Computed values

- Hf2V3Ru in P63/mmc: DFT (PBE) lattice parameter a 5.237 angstrom, cell length c 8.247 angstrom
- Ta2O5 in Pmmn, no. 59, ε_biax = +1% in the (100) plane: DFT (PBE) lattice parameter a 3.840 angstrom, b 13.26 angstrom, cell length c 3.944 angstrom, density ρ 7.308 g/cm³, average nearest-neighbor distance 1.912 angstrom, minimum first-shell coordination distance d_min of O 1.866 angstrom; vs observed: unstrained Ta2O5 (rhombic): density 8.2 g/cm³
- BaCuMnF6 in P-31c, no. 163: PBE+U lattice parameter a 5.566 angstrom, cell length c 11.08 angstrom
- Zn6WTeN8 in Pm, no. 6, uniaxial strain ∥ [001]: -2.4%: DFT (PBEsol) lattice parameter a 5.368 angstrom, b 6.590 angstrom, cell length c 5.514 angstrom, density ρ 6.945 g/cm³, average nearest-neighbor distance 1.951 angstrom, minimum first-shell coordination distance d_min of N 1.870 angstrom
- Ca2NCl in R-3m, no. 166, uniaxial strain ∥ [0001]: -1%: DFT (PBEsol) lattice parameter a 3.620 angstrom, cell length c 19.39 angstrom, density ρ 2.934 g/cm³, average nearest-neighbor distance 2.539 angstrom, minimum first-shell coordination distance d_min of Cl 2.906 angstrom, longest Cl–X distance (X = first-shell neighbor) 2.906 angstrom; vs observed: unstrained Ca2NCl (R-3m): a = 3.666, c = 19.711 Å
- Zr4TiO10 in R-3m: DFT (PBEsol) lattice parameter a 3.558 angstrom, cell length c 43.02 angstrom, density ρ 6.048 g/cm³, average nearest-neighbor distance 2.137 angstrom
- CaZnFe4O8 in R3m, -3% uniaxial strain along [1-100]: DFT (PBE) lattice parameter a 5.838 angstrom, cell length c 15.57 angstrom, density ρ 4.841 g/cm³
- ordered TiSi0.5Ge0.5 in Pmmm, no. 47, ε_biax = -1% in the (001) plane: DFT (PBEsol) lattice parameter a 3.591 angstrom, b 3.735 angstrom, cell length c 4.413 angstrom, density ρ 5.513 g/cm³, average nearest-neighbor distance 2.591 angstrom, minimum first-shell coordination distance d_min of Si 2.591 angstrom
- ordered ReS1.25Se0.75 in Pm, no. 6, ε_biax = -4.5% in the (001) plane: PBE+D3(BJ) lattice parameter a 5.491 angstrom, b 2.915 angstrom, cell length c 12.93 angstrom, density ρ 9.163 g/cm³, average nearest-neighbor distance 2.411 angstrom, minimum first-shell coordination distance d_min of Re 2.363 angstrom
- YSc2InN4 in Pmmm, no. 47: DFT (PBEsol) lattice parameter a 3.276 angstrom, b 4.671 angstrom, cell length c 6.467 angstrom, density ρ 5.866 g/cm³, average nearest-neighbor distance 2.293 angstrom, minimum first-shell coordination distance d_min of N 2.278 angstrom
- Hf4Fe5Ni3 in P6_3/mmc, no. 194: DFT (PBE) lattice parameter a 4.919 angstrom, cell length c 15.96 angstrom
- Co2Pd in P-3m1, no. 164, ε_biax = -1.5% in the (0001) plane: DFT-LDA lattice parameter a 2.525 angstrom, cell length c 6.205 angstrom, density ρ 10.87 g/cm³, average nearest-neighbor distance 2.418 angstrom, minimum first-shell coordination distance d_min of Pd 2.525 angstrom, longest Pd–X distance (X = first-shell neighbor) 2.615 angstrom
- Al4PAs2Sb in Pmm2, no. 25, uniaxial strain ∥ [100]: +2.4%: DFT (PBEsol) lattice parameter a 4.163 angstrom, b 8.146 angstrom, cell length c 5.651 angstrom, density ρ 3.557 g/cm³, average nearest-neighbor distance 2.449 angstrom, minimum first-shell coordination distance d_min of Sb 2.623 angstrom
- Ga5AlN6 in P31m, no. 157, ε_biax = +1.5% in the (0001) plane: DFT (PBE) lattice parameter a 5.630 angstrom, cell length c 5.175 angstrom, density ρ 5.374 g/cm³, average nearest-neighbor distance 1.954 angstrom, minimum first-shell coordination distance d_min of N 1.913 angstrom, longest N–X distance (X = first-shell neighbor) 1.995 angstrom
- CoAgCu2Al6 in P3m1, -0.8% uniaxial strain along [0001]: DFT (PBEsol) lattice parameter a 4.144 angstrom, cell length c 9.937 angstrom, density ρ 5.122 g/cm³, average nearest-neighbor distance 2.412 angstrom, minimum first-shell coordination distance d_min of Cu 2.408 angstrom, longest Cu–X distance (X = first-shell neighbor) 2.852 angstrom
- Cd5S3SeTe in R3m: DFT (PBEsol) lattice parameter a 4.247 angstrom, cell length c 52.25 angstrom, density ρ 5.278 g/cm³, average nearest-neighbor distance 2.571 angstrom
- Cs2Li2SiO4 in P-1, no. 2, ε_biax = -3.6% in the (100) plane: DFT (PBE) lattice parameter a 5.723 angstrom, b 5.594 angstrom, cell length c 9.175 angstrom, density ρ 4.327 g/cm³, average nearest-neighbor distance 2.007 angstrom, minimum first-shell coordination distance d_min of O 1.634 angstrom; vs observed: Cs2Li2SiO4 (P-1): a = 5.581 Å (powder, Guinier-Simon X-ray diffraction, on the paper's own axes)
- MgLaCr5 in Pnma: DFT (PBE) lattice parameter a 8.838 angstrom, b 5.366 angstrom, cell length c 10.32 angstrom
- Pb2AlBiO6 in Fm-3m, no. 225, 12 GPa: r2SCAN meta-GGA lattice parameter a 7.828 angstrom, density ρ 10.33 g/cm³, average nearest-neighbor distance 2.066 angstrom, minimum first-shell coordination distance d_min of Pb 2.769 angstrom, longest Pb–X distance (X = first-shell neighbor) 2.769 angstrom, dilatation ΔV/V -6.275 %
- Li4Co3TeO8 in R-3m, no. 166: PBE+U lattice parameter a 6.105 angstrom, cell length c 14.53 angstrom
- Mo2SSe2Te in P3m1, no. 156, uniaxial strain ∥ [0001]: -2.25%: PBE+D3(BJ) lattice parameter a 3.298 angstrom, cell length c 12.51 angstrom, density ρ 7.179 g/cm³, average nearest-neighbor distance 2.518 angstrom, minimum first-shell coordination distance d_min of S 2.424 angstrom, longest S–X distance (X = first-shell neighbor) 2.424 angstrom
- CuMnO2 in P4/mmm, at 6 GPa: DFT (PBE) lattice parameter a 2.916 angstrom, cell length c 4.666 angstrom, density ρ 6.298 g/cm³, average nearest-neighbor distance 2.062 angstrom, minimum first-shell coordination distance d_min of Cu 2.062 angstrom, longest Cu–X distance (X = first-shell neighbor) 2.062 angstrom; vs observed: CuMnO2 (crednerite, C2/m) at ambient pressure: density 5.3 g/cm³
- HfZr2SiO8 in Pmmm, no. 47, 7.5 GPa: r2SCAN meta-GGA lattice parameter a 3.098 angstrom, b 6.532 angstrom, cell length c 6.664 angstrom, density ρ 6.366 g/cm³, average nearest-neighbor distance 1.945 angstrom, average Zr-site bond length (6 nearest neighbors) 2.076 angstrom
- In3NPAs in Imm2: r2SCAN meta-GGA lattice parameter a 4.025 angstrom, b 4.029 angstrom, cell length c 16.80 angstrom, density ρ 5.662 g/cm³, average nearest-neighbor distance 2.408 angstrom